Calculated properties

- rock-salt RbCl (space group Fm-3m), neutral Rb interstitial, 32-atom cell, Rb-rich: DFT-PBE (remark: doubtful: it includes the strain energy of another functional's geometry) formation enthalpy 3.05 eV
- B27 titanium monosilicide, (010) surface plane, film 3.6 angstroms in thickness: DFT-PBE average nearest-neighbor distance 2.489 Å, slab thickness d between the centres of the outermost atoms 2.118 Å, shortest interatomic distance 2.400 Å
- In2Ga3Sb5 (space group Imm2), (100) surface, 8.9 Å film: WC conduction band minimum below the vacuum level 3.80 eV
- diamond-cubic Ge (space group Fd-3m): DFT (LDA) largest normal-mode wavenumber at the simulation cell's Brillouin-zone center 289.9 cm^-1
- CsTlAgTiF6 (space group F-43m): DFT-r2SCAN largest atomic spin magnetic moment 0.846 μB
- antifluorite potassium sulphide, (111) surface plane, film 17.2 angstroms in thickness: DFT-PBE surface energy γ 0.17 J/m2
- Mo2Ta2AsP3 (space group Cm, #8): r2SCAN+SOC DOS within ~0.2 eV of E_F 0.289 states/eV per atom
- Ag3Sb (space group Pmmn, #59): PET-OMat-S (machine-learned potential) mean atomic volume 19.8 Å3/atom; vs experiment: volume = 19.03 Å³/atom (diffraction)